Calculated properties

* Ba4Hf3O10 in I4/mmm, No. 139, under +2.25% shear between [100] and [001]: r2SCAN+D3(BJ)-ATM+SOC calculated VBM–CBM gap 4.16 eV
* Zr3S5Se in Cm: r2SCAN+D3(BJ) calculated minimum direct energy gap 1.128 eV
* MgRh2Al in P4/mmm, No. 123: LDA formation energy per atom -0.81 eV/atom
* NiAl2 in I4/mcm, No. 140: PBEsol electron-phonon resistivity at 300 K 8.5 μΩ cm
* YAlSi in P-62m, No. 189: PET-OMAD-S (machine-learned potential) formation energy per atom -0.62 eV/atom
* Ga3AlP2Sb2 in R3m, -1.2% uniaxial strain along [11-20]: PET-OMAD-S (machine-learned potential) strain-induced change in total energy 0.818 meV/atom, σ (uniaxial, tension positive) -0.918 GPa
* Sr3V2O8 in R-3m, -3.6% biaxial strain in the (0001) plane, other dimensions held: r2SCAN (remark: without LO-TO splitting) highest Γ-point phonon frequency 931 cm-1
* BaMg2Sb2 in I4/mmm, No. 139: PBEsol average volume per atom 29.8 Å3/atom; vs measured: BaMg2Sb2 (P-3m1): volume 31.92 Å³/atom (diffraction)
* Ag2CdGeTe4 in I-4, No. 82: HISS calculated VBM–CBM gap 1.25 eV
* BiGaO3 in R3c, No. 161: PBEsol arithmetic mean of the Voigt and Reuss shear moduli 48.89 GPa, Young's modulus (Voigt–Reuss–Hill average) 129.6 GPa, C11 245.4 GPa, C12 132.7 GPa, C13 54.51 GPa
* RuIn3 in P42/mnm, -1% biaxial strain in the (110) plane: revTPSS (remark: doubtful: the gap is so narrow that the bands may be crossed or inverted) calculated minimum direct energy gap 0.494 eV
* V3WRu2 in P4/mmm, No. 123: r2SCAN cell parameter a 3.012 Å, unit-cell edge length c 9.067 Å, mass per unit volume 10.88 g/cm³, average nearest-neighbour interatomic distance 2.601 Å
* Mg4ZnSe2Te3 in R3m: r2SCAN average volume per atom 29.8 Å3/atom
* OsGaIn in I4mm, No. 107: PBEsol formation energy per atom 0.14 eV/atom
* hexabromodisilane in R-3, No. 148, at 4 gigapascals: r2SCANh calculated VBM–CBM gap 5.07 eV
* CsZnP in P-6m2, No. 187: LAK average volume per atom 29.5 Å3/atom
* Cu2SiS3 in Imm2: HSE06 effective mass of electrons 0.41 m0
* SrAuP in P-6m2, No. 187: PBEsol wavenumber of the lowest-lying optical phonon at the Brillouin zone centre (negative if imaginary) 48.31 cm-1
* CaZnGa3 in I-4m2: PET-OMat-S (machine-learned potential) wavenumber of the lowest-lying optical phonon at the Brillouin zone centre (negative if imaginary) 54.45 cm-1
* Na2MoOBr5 in I4mm, No. 107: LDA (remark: not the ground state; doubtful: the gap is so narrow that the bands may be inverted) effective mass of electrons 1.35 m0
* CaLaCu in Cmcm, No. 63: vdW-DF-cx calculated VBM–CBM gap 0.00 eV
* NbMoPd in P4/nmm, No. 129: HSE06 density of states within about 0.2 eV of the Fermi energy 0.486 states/eV per atom, arithmetic mean of the Voigt and Reuss shear moduli 79.44 GPa, Young's modulus (Voigt–Reuss–Hill average) 213.6 GPa, C11 344.8 GPa, C12 194.0 GPa, C13 166.6 GPa
* Zn3CdSTe3 in Cm, No. 8: PBEsol (remark: doubtful) mean electronic dielectric constant ε∞ 8.538, mean long-wavelength refractive index 2.922
* PbHg2SeTe2 in P3m1, No. 156: rVV10 density of states within about 0.2 eV of the Fermi energy 0.371 states/eV per atom